Computed values

## marcasite-type RuSb2
RPBE results
remark: doubtful: the gap is so narrow that the bands may be crossed or inverted
calculated band gap: 0.03 eV
experimental value: band gap 0.29 eV (orthorhombic marcasite-type, single crystal, electrical resistivity)

## Ru3RhAl4 (Im-3m)
DFT (r2SCAN) results
volume: 13.2 Å³/atom

## MnBr2, 2D sheet, lattice parameters set to FeBr2 values
DFT (PBE) results
magnetic moment: 1.67 μB/atom

## GeSi5C6 (P3m1), pressure: 4 GPa
r2SCAN+D3(BJ) results
calculated smallest direct gap: 3.559 eV

## HfTiN2 (P4/mmm), pressure: 2 GPa
DFT (PBEsol) results
lattice constant a: 3.088 Å
lattice constant c: 4.353 Å
density: 10.18 g/cm³
mean distance to the nearest neighbour: 2.176 Å
shortest distance from Hf to its first shell of neighbours: 2.176 Å
longest distance from Hf to its first shell of neighbours: 2.183 Å

## Ta2IrCo5 (Amm2), under biaxial strain of -3.6% in the (010) plane, other dimensions fixed
MACE-MPA-0 (machine-learned potential) results
energy relative to the unstrained cell: 65.50 meV/atom
mean in-plane stress, positive in tension: -25.30 GPa

## ZrSiO4 (Cmmm)
HSE06@PBE results
calculated band gap: 3.35 eV
experimental value: ZrSiO4 (body-centred tetragonal, I41/amd): band gap 6.5 eV (approximate experimental value)

## GeSi6 (R3m)
DFT (LDA) results
volume: 20.2 Å³/atom

## In4BSc3N8 (P3m1)
revTPSS results
volume: 14.3 Å³/atom

## NbWS4 (P-6m2), +1.12% shear, axes [1-100] and [11-20]
PBE+D3(BJ) results
mean distance to the nearest neighbour: 2.431 Å
shortest distance from W to its first shell of neighbours: 2.416 Å
longest distance from W to its first shell of neighbours: 2.425 Å

## Ti4C3N (R-3m), +0.75% biaxial strain in the (0001) plane
DFT (PBE) results
density of states within about 0.2 eV of the Fermi level: 0.203 states/eV per atom
energy relative to the unstrained cell: 1.927 meV/atom
mean in-plane stress, positive in tension: 4.306 GPa

## BaSrZrTiO6 (Pmm2)
DFT (PBEsol) results
longest distance from O to its first shell of neighbours: 2.108 Å

## HgZnSe2 (P6_3mc)
PET-MAD-S 1.6 (machine-learned potential) results
remark: without LO-TO splitting
highest zone-center phonon: 227 cm-1

## BeHgF3 (Pm-3m)
DFT (r2SCAN) results
density of states within about 0.2 eV of the Fermi level: 0.349 states/eV per atom

## La2NiZnSb4 (P-4m2)
DFT (PBE) results
density of states within about 0.2 eV of the Fermi level: 0.346 states/eV per atom

## Li2GeS3 (Cc)
SevenNet-0 (machine-learned potential) results
shear modulus (Hill average): 12.12 GPa
Young's modulus (Hill average): 31.60 GPa
Poisson's ratio (Hill average): 0.304
longitudinal speed of sound in a polycrystal: 4.226 km/s
transverse speed of sound in a polycrystal: 2.244 km/s
elastic Debye temperature: 270.6 K